DFT results

* AgCu₃O₂ (space group P2, monoclinic), in the InCu₃O₂ lattice: PBEsol+D3 calculated energy gap 0.21 eV
* ideal beta-cristobalite germanium(IV) oxide: DFT-LDA calculated energy gap 3.31 eV [expt.: GeO2 (rutile, P42/mnm): band gap = 4.68 eV (10 K, optical absorption)]
* H₆HfK₂ (space group P-62m, hexagonal), biaxial ε_∥ = +1%, (0001) plane: TM calculated energy gap 3.97 eV
* Ta6O (space group C2/m), +2.4% biaxial strain in the (001) plane: BEEF-vdW calculated energy gap 0.00 eV
* B₄Ir₂Ta (space group Immm, orthorhombic), in the TaCo₂B₄ lattice: HSE06 hybrid DFT calculated energy gap 0.00 eV
* Mg₂Ta₂Ti (space group I4/mmm, tetragonal): HSE06 hybrid DFT calculated energy gap 0.00 eV
* In5Al2P7 (space group R3m): HSE06 hybrid DFT calculated energy gap 1.90 eV
* Ba₄MgTe₅ (space group R-3m, rhombohedral): GAM calculated energy gap 1.57 eV
* AlAs₅Ga₂Tl₂ (space group R3m, rhombohedral): HSE06 hybrid DFT calculated energy gap 0.00 eV
* CoGe₂IrSi₂ (space group R-3m, rhombohedral): HSE06 hybrid DFT calculated energy gap 0.00 eV
* Ba₂BiLaO₆ (space group C2/m, monoclinic), uniaxial [010] strain of -3%: WC calculated energy gap 2.40 eV [expt.: unstrained Ba2BiLaO6 (monoclinic double perovskite, C2/m): optical gap = 1.77 eV (powder, diffuse reflectance)]
* AlGe₂NiSr (space group I4mm, tetragonal): r2SCAN meta-GGA calculated energy gap 0.00 eV
* Co₂Fe₈SiSn (space group I4/mmm, tetragonal): r²SCAN+rVV10 calculated energy gap 0.00 eV
* AlIn₅P₄Sb₂ (space group P3m1, trigonal), +1.5% strain along [1-100], no Poisson relaxation: GAM calculated energy gap 0.00 eV
* AgBaO₄ (space group P-1, triclinic): LDA+U calculated energy gap 0.93 eV
* CdSSe₂Zn₂ (space group Imm2, orthorhombic): PBEsol+U calculated energy gap 1.27 eV
* lithium metatantalate (space group C2/m, monoclinic): HSE06 hybrid DFT calculated energy gap 5.17 eV [expt.: LiTaO3 (R3c): band gap = 4.7 eV]
* MgHfIrGa (space group F-43m): HSE06 hybrid DFT calculated energy gap 1.51 eV
* delta′-niobium(III) nitride, at p = 10 GPa: revTPSS calculated energy gap 0.00 eV [expt.: NbN (δ, cubic, Fm-3m) at ambient pressure: band gap = 0 eV (a metal, no gap)]
* AlSnTe₃ (space group P-31m, trigonal), biaxial ε_∥ = +2%, (0001) plane: r²SCAN+rVV10 calculated energy gap 0.52 eV
* HfV2Mo3 (space group Cmmm): GGA-PBEsol calculated energy gap 0.00 eV
* BeCdHgTe₃ (space group Imm2, orthorhombic): HSE06 hybrid DFT calculated energy gap 1.39 eV
* layered perovskite O₄Sr₂V, biaxial ε_∥ = +2%, (001) plane: optB88-vdW calculated energy gap 0.00 eV [expt.: O4Sr2V (I4/mmm): band gap = 0.2 eV (film, optical conductivity)]
* CdPb₄Te₅ (space group I4/m, tetragonal): DFT-LDA calculated energy gap 0.00 eV
* LaGeNO2 (space group Imma): BLYP calculated energy gap 1.02 eV
* GeSi₇ (space group P3m1, trigonal): r²SCANh calculated energy gap 1.04 eV
* S₃SeZn₄ (space group Pmm2, orthorhombic): HSE06 hybrid DFT calculated energy gap 2.97 eV
* BeNaP (space group P-6m2, hexagonal): GGA-PBEsol calculated energy gap 0.65 eV
* NaIn2Br3 (space group Immm): GGA-PBEsol calculated energy gap 1.38 eV
* CdK₂S₄Sn (space group C2, monoclinic): DD-RSH-CAM calculated energy gap 3.81 eV [expt.: CdK2S4Sn (monoclinic): band gap = 2.2 eV]
* Cd₄Hg₃S₆Se (space group R3m, rhombohedral), at p = 2 GPa: HSE06 hybrid DFT calculated energy gap 0.71 eV
* HfIrCo4 (space group F-43m): r2SCAN meta-GGA calculated energy gap 0.00 eV